How well do first-principles methods describe Ca3(BH4)3(BO3) (Cmc21)?

Volume. Calculations give 9.54 Å³/atom with r2SCAN. In the lab it is 9.69 Å³/atom (298 K, diffraction).